orthorhombic Co2Ni2Cu3 in Imm2, #44, -0.5% uniaxial deformation along [001] by r²SCAN => cell volume per atom 11.0 A^3/atom
hexagonal LaCuPb in P63mc, #186 by PET-OMAD-S (machine-learned potential) => cell volume per atom 24.4 A^3/atom
ScInTe3 in Cmc21, -3% uniaxial strain along [100] by MACE-MPA-0+D3(BJ) (machine-learned potential) => cell volume per atom 31.8 A^3/atom
cubic Hf6WSi in Pm-3, #200 by r²SCAN => cell volume per atom 19.9 A^3/atom
cubic Y3TiN in Pm-3m, #221 by r²SCAN => cell volume per atom 22.4 A^3/atom
α-Ga4GeO8 in C2/m, -3% uniaxial strain along [010] by GFN1-xTB (tight binding) => cell volume per atom 11.6 A^3/atom; vs observed: unstrained Ga4GeO8 (C2/m): volume 10.84 Å³/atom (diffraction)
W3Sn in Pm-3n by r²SCAN => cell volume per atom 16.8 A^3/atom
rhombohedral Sc3Ti5N8 in R-3m, #166, -2% uniaxial deformation along [1-100] by r²SCAN => cell volume per atom 10.0 A^3/atom
orthorhombic TaV2 in Cmmm, #65 by GGA-PBEsol => cell volume per atom 14.6 A^3/atom; vs observed: TaV2 (Fd-3m): volume 15.29 Å³/atom (diffraction)
tetragonal Co2WSi3 in P-4m2, #115, biaxially strained by -0.8% in the (001) plane by r²SCAN => cell volume per atom 13.3 A^3/atom
Zr3NbTi2Ge4 in Amm2 by GGA-PBEsol => cell volume per atom 17.5 A^3/atom
tetragonal Mg2SnTe4 in I-42m, #121 by SevenNet-l3i5+D3(BJ) (machine-learned potential) (remark: doubtful: it relaxed to a cell whose proportions differ from the given one's by over 8%) => cell volume per atom 33.3 A^3/atom
trigonal Au3Ag4Cu2Bi3 in P3m1, #156 by PET-MAD-S 1.6 (machine-learned potential) => cell volume per atom 20.7 A^3/atom
orthorhombic Ca2Ir2Al in Immm, #71 by r²SCAN => cell volume per atom 20.5 A^3/atom
Ga3NAs2 in I-4m2, +0.8% biaxial strain in the (001) plane by r²SCAN => cell volume per atom 18.6 A^3/atom
tetragonal Rh8Ag in I4/mmm, #139 by optPBE-vdW => cell volume per atom 14.9 A^3/atom
orthorhombic Ca2RuCoSn4 in Amm2, #38 by MACE-MPA-0 (machine-learned potential) => cell volume per atom 21.9 A^3/atom
tetragonal Fe6Ga2N in P4/mmm, #123, biaxially strained by +2.4% in the (001) plane by GGA-PBEsol => cell volume per atom 10.9 A^3/atom
orthorhombic NbCo in Pmma, #51 by HISS => cell volume per atom 13.8 A^3/atom
MgFePd6 in Cmcm by GGA-PBEsol => cell volume per atom 14.4 A^3/atom
elpasolite Cs2NaYBr6 in Fm-3m, #225, biaxially strained by +0.8% in the (001) plane by BLYP => cell volume per atom 39.1 A^3/atom; vs observed: unstrained Cs2NaYBr6 (Fm-3m): volume 36.12 Å³/atom (diffraction)
hexagonal LiZr3C2 in P63/mmc, #194 by SOGGA => cell volume per atom 16.7 A^3/atom
Al4NPAs2 in P-4m2 by HSE => cell volume per atom 18.3 A^3/atom
orthorhombic In3AlP2As2 in Cmm2, #35 by GGA-PBEsol => cell volume per atom 25.3 A^3/atom